Simulation summary

## Mn<sub>2</sub>FePd (space group Pmm2), under 4 GPa
r²SCAN results
remark: doubtful: the cells may be in different spin or electronic states, so their differences needn't come from the stated change; without LO-TO splitting
maximum zone-center phonon frequency (no LO-TO splitting): 291 cm⁻¹

## Ga<sub>4</sub>AlP<sub>2</sub>Sb<sub>3</sub> (space group Cm)
HSE06 results
ΔH<sub>f</sub>: -0.3 eV/atom

## Pt<sub>2</sub>S<sub>3</sub>Te (space group P3m1), +3% (0001) biaxial strain, out-of-plane dimension fixed
rVV10 results
remark: without LO-TO splitting
maximum zone-center phonon frequency (no LO-TO splitting): 286 cm⁻¹

## SrMg<sub>6</sub>Y (space group P4/mmm)
r2SCAN+SOC results
density of states within about 0.2 eV of the Fermi energy: 0.743 states/eV per atom

## SrLi<sub>2</sub>SiTe<sub>4</sub> (space group I222)
PET-OMat-S (machine-learned potential) results
ΔH<sub>f</sub>: -0.9 eV/atom

## SmIrPt (space group Imma), with the lattice vectors of LaIrPt
PBEsol results
magnetic moment: 1.9 μB per atom

## AgCuZnTiSe<sub>4</sub> (space group I-4)
HSE06 results
cell volume per atom: 24 Å^3/atom

## Ti<sub>2</sub>Ga (space group P-62m)
LDA results
ΔH<sub>f</sub>: -0.3 eV/atom
measured: Ti2Ga (P63/mmc): formation enthalpy -117 kJ/mol (give or take 0.015, by high-temperature direct synthesis calorimetry)

## Cu<sub>4</sub>Ni<sub>2</sub>Sn<sub>3</sub>Sb<sub>3</sub> (space group R32), +1% (11-20) biaxial strain
PET-OMat-S (machine-learned potential) results
strain-induced change in total energy: 1.234 meV per atom
average in-plane stress (tensile positive): 1.082 GPa

## MgBi<sub>4</sub>O<sub>8</sub> (space group P-1), +2% (001) biaxial strain
PBEsol results
strain-induced change in total energy: 5.929 meV per atom
average in-plane stress (tensile positive): 3.019 GPa

## BaLaNaS<sub>3</sub> (space group Cmcm)
r²SCAN results
reciprocal of the direction-averaged inverse hole effective mass: 1.191 m_0
highest zone-center phonon frequency of the computed cell: 305.3 cm⁻¹

## NbPt2 (space group I4/mmm)
HISS+SOC results
calculated band-gap energy: 0.0 eV

## LuSb₂O₄Cl (space group P4/mmm, No. 123), (100) biaxial strain, ε∥ = +2.4%, ε⊥ = 0
r2SCAN+D3(BJ) results
strain-induced change in total energy: 9.874 meV per atom
average in-plane stress (tensile positive): 4.128 GPa

## Ga<sub>3</sub>AlAsSb<sub>3</sub> (space group Pmm2), +2.4% (100) biaxial strain
PBEsol results
remark: without LO-TO splitting
maximum zone-center phonon frequency (no LO-TO splitting): 318 cm⁻¹

## InHgF<sub>3</sub> (space group Pm-3m)
G0W0+BSE results
ground-state direct-exciton binding energy: 0.630 eV
n<sub>BSE</sub>(589 nm): 2.040

## Zn<sub>2</sub>Sb<sub>2</sub>O<sub>7</sub> (space group C2/m)
r²SCAN results
static relative permittivity: 10

## In<sub>3</sub>PS<sub>3</sub> (space group Cm), with the lattice vectors of In<sub>3</sub>AsS<sub>3</sub>
PBEsol results
calculated minimum direct band gap: 0.474 eV

## BaIn<sub>2</sub>Ga<sub>2</sub> (space group I4/mmm)
HSE06 results
lowest optical phonon frequency at Γ (imaginary shown as negative): 28.72 cm⁻¹

## SiO2 (space group C2), +1.5% uniaxial strain along [100]
non-SCC DFTB (tight binding) results
cell volume per atom: 16 Å^3/atom
measured: unstrained SiO2 (P3221): volume 13.03 Å³/atom (diffraction)

## Au<sub>2</sub>HgCl<sub>2</sub>Br<sub>2</sub> (space group C2), with the lattice vectors of Ag<sub>2</sub>HgCl<sub>2</sub>Br<sub>2</sub>
PET-OMAD-S+D3(BJ) (machine-learned potential) results
remark: without LO-TO splitting
maximum zone-center phonon frequency (no LO-TO splitting): 315 cm⁻¹

## Sr3CaNi4C4 (space group I-42m)
r²SCAN results
cell volume per atom: 17 Å^3/atom

## MgGeSb2O8 (space group C2/m)
WC results
calculated minimum direct band gap: 0.797 eV

## Ti<sub>2</sub>Al (space group P-62m)
PET-MAD-S 1.6 (machine-learned potential) results
ΔH<sub>f</sub>: -0.2 eV/atom

## Cs<sub>2</sub>RbI<sub>3</sub> (space group P-3m1)
HSE06 results
cell volume per atom: 57 Å^3/atom